## monoclinic NbTiVS6 in Cm
r2SCAN+D3(BJ) results
N(E) within ~0.2 eV of EF: 0.192 states/eV per atom
near-EF spin polarization: 59.87 %
max. atomic spin moment ms: 1.242 μB

## C14H12Ag2F6N4O4 in P-1
optPBE-vdW results
remark: doubtful: it includes the strain energy of another functional's geometry
E_f: -0.57 eV per atom

## tetragonal CSe2 in P4_2/mnm, under 3 GPa
PET-MAD-S 1.6+D3(BJ) (machine-learned potential) results
cell volume per atom: 23.8 Å3/atom

## orthorhombic NbScO4 in Cmmm, -0.8% [100] uniaxial strain
PBEsol results
cell volume per atom: 11.7 Å3/atom

## monoclinic Pb7Se6Te in C2/m
LDA results
remark: doubtful: the gap is so narrow that the bands may be inverted
average electron effective mass: 0.11 m_e

## cubic AuInSb in F-43m
r2SCAN results
cell volume per atom: 25.3 Å3/atom

## orthorhombic Sb2TeO6 in Cmce
r2SCAN results
remark: doubtful: it relaxed to a cell whose proportions differ from the given one's by over 8%
average electron effective mass: 0.40 m_e

## MoFe2B4 in Immm
LDA results
cell volume per atom: 8.0 Å3/atom
observed: volume 8.47 Å³/atom (diffraction)

## trigonal IrPdCoFe3 in P3m1
PET-OMat-S (machine-learned potential) results
E_f: 0.07 eV per atom

## InAl4N2As3 in R3m
PBEsol results
theoretical electronic band gap: 0.00 eV

## monoclinic Bi4CsTe6 in C2/m, +2% equibiaxial strain in (100), other strain components zero
HSE06 results
average nearest-neighbor distance ⟨dNN⟩: 3.118 Å
min. Bi–1NN distance: 2.965 Å
largest Bi–ligand distance in the first coordination shell: 3.578 Å

## trigonal HfLiRbF6 in P312
PET-MAD-S 1.6 (machine-learned potential) results
Voigt–Reuss–Hill shear modulus: 13.47 GPa
VRH-averaged elastic modulus E: 34.95 GPa
elastic constant C11: 52.38 GPa
elastic constant C12: 22.85 GPa
elastic constant C13: 17.31 GPa
elastic constant C33: 42.36 GPa